First-principles data

According to PBEsol, A15 Zr₃Hg has a theoretical E_gap of 0.0 eV. According to r²SCAN, LiClF (I4/mmm) has an atomic volume of 15 Å3/atom. According to PBEsol, ordered Cd₀.₅Hg₀.₂₅Zn₀.₂₅Te (Pm) has a bulk modulus of 43 GPa. At the r²SCAN0 level, AlAsO4 (Cmmm) shows a theoretical minimum vertical band gap of 4.677 eV. At the r²SCAN level, CsBiS₂ (R3m) (on the lattice of TlBiS2) shows a mean nearest-neighbour distance of 2.920 Å and an average nearest-neighbor distance at the 6-coordinate Cs site of 3.304 Å. At the HSE06 level, Cu₃Sn (I4/mmm) shows an atomic volume of 14 Å3/atom. When Cu3Sn (Cmcm) is measured, the volume is 14.29 Å³/atom (293 K, diffraction). According to r²SCAN+rVV10, Sn₃S₄Se₂ (P3m1) has an enthalpy of formation of -0.5 eV per atom. According to r²SCAN, K₂SICl₃Br₂ (Fmm2) has a lowest zone-center optical phonon frequency (negative if imaginary) of -38.77 1/cm, an average high-frequency dielectric constant of 4.316 and a directionally averaged long-wavelength refractive index of 2.077. At the r²SCAN level, beta-silver aluminate (-3.6% biaxial strain in the (001) plane) shows an atomic volume of 12 Å3/atom. Experimentally, unstrained AgAlO2 (Pna21) has a volume of 12.73 Å³/atom (diffraction). At the SevenNet-l3i5 (machine-learned potential) level, CsK2Tl2H5 (C2/m) (remark: doubtful: it relaxed to a cell whose proportions differ from the given one's by over 8%) shows a lowest zone-center optical phonon frequency (negative if imaginary) of 21.08 1/cm. At the PBEsol level, Hf₂CN₄ (P-3m1) shows a lowest zone-center optical phonon frequency (negative if imaginary) of 114.7 1/cm, an average high-frequency dielectric constant of 6.422, a directionally averaged long-wavelength refractive index of 2.534 and a Δn (ne − no) of 0.384. According to MACE-MPA-0 (machine-learned potential), AlScZr₂ (P4mm) has a bulk modulus of 86 GPa. According to r²SCAN, manganese diboride (Cmmm) (remark: not the ground state) has an atomic volume of 8 Å3/atom. Experiment gives MnB2 (P6/mmm) a volume of 7.93 Å³/atom (diffraction). According to r²SCAN, HfPtGa (P-6m2) has a density of electronic states g(E) within roughly 0.4 eV on either side of the Fermi level of 0.603 states/eV per atom and a Γ-point frequency of the computational cell's topmost phonon branch of 238.8 1/cm. At the rev-vdW-DF2 level, Sr₃GeO (Pm-3m) (on the lattice of Ca3GeO) shows a lowest zone-center optical phonon frequency (negative if imaginary) of 60.61 1/cm. According to PBEsol, Sr2Ni2Ru2Si3Ge (C2) has an atomic volume of 17 Å3/atom. According to r²SCAN+D3(BJ), AgAuZnSiTe₄ (I-4) has a theoretical E_gap of 0.2 eV. According to PBEsol, Ba₂SrO₃ (Cmcm) has an enthalpy of formation of -2.6 eV per atom. At the mBEEF level, CsPd₂H (Fd-3m) (remark: doubtful) shows a hole eff. mass (directional harmonic avg.) of 0.744 m_0. At the r²SCAN level, YLa (P-6m2) shows an in-plane ρλ product of 14.42 10⁻¹⁶ Ω m² and a c-axis resistivity–mean free path product of 14.57 10⁻¹⁶ Ω m². At the r²SCAN level, Ba₂MgAl₂As₄ (C2/m) (remark: without LO-TO splitting) shows a highest phonon wavenumber at q = 0 (without LO–TO splitting) of 388 1/cm. At the HSE06 level, VBiO₅ (C2/c) shows a theoretical E_gap of 2.3 eV. At the MACE-MPA-0 (machine-learned potential) level, In₂SeBrCl₃ (Fmm2) shows an atomic volume of 33 Å3/atom. At the PET-MAD-S 1.6 (machine-learned potential) level, ScNb₂Mo (Immm) shows an atomic volume of 19 Å3/atom. At the PET-MAD-S 1.6 (machine-learned potential) level, TiTaAl₂ (P2/m) (remark: doubtful: the cell is unstable against strain in DFT) shows a bulk modulus of 145 GPa. At the HSE06 level, AgCu₅ (P4/mmm) (remark: without LO-TO splitting) shows a highest phonon wavenumber at q = 0 (without LO–TO splitting) of 224 1/cm. At the r²SCAN level, Ga₂AlP₂Sb (Cm) shows an average nearest-neighbor distance at the 4-coordinate Sb site of 2.617 Å. At the PET-OMAD-S (machine-learned potential) level, LaCaCu2Ga2 (P-3m1) (remark: doubtful: it relaxed to a cell whose proportions differ from the given one's by over 8%) shows an atomic volume of 20 Å3/atom. According to HSE06, Sc₂TaAsO₈ (Cmmm) has a shear sound speed (polycrystalline) of 4.333 km s⁻¹ and a Debye temperature derived from elastic moduli of 643.4 K. According to sX-LDA, CaAgRhH₆ (F-43m) has a theoretical E_gap of 3.3 eV. According to HSE06, Nb₆MoRh (Cmmm) has a lowest zone-center optical phonon frequency (negative if imaginary) of 142.8 1/cm. At the r²SCAN level, calcium metaniobate (C2/m) (-0.5% biaxial strain in the (001) plane) shows a strain energy of 0.468 meV per atom and an average in-plane stress (tensile positive) of -1.089 GPa.